First-principles data

Compound, Symmetry, Case, Method, Result, observed
RbCuZrSe₃, Cmcm, lattice parameters and atomic positions from r2SCAN+rVV10, HISS, computed VBM–CBM gap 1.32 eV, band gap 0.95 eV (diffuse reflectance)
Sr2ZnSn2OS6, P-421m, -, rVV10, volume per atom 25.3 Å3/atom, -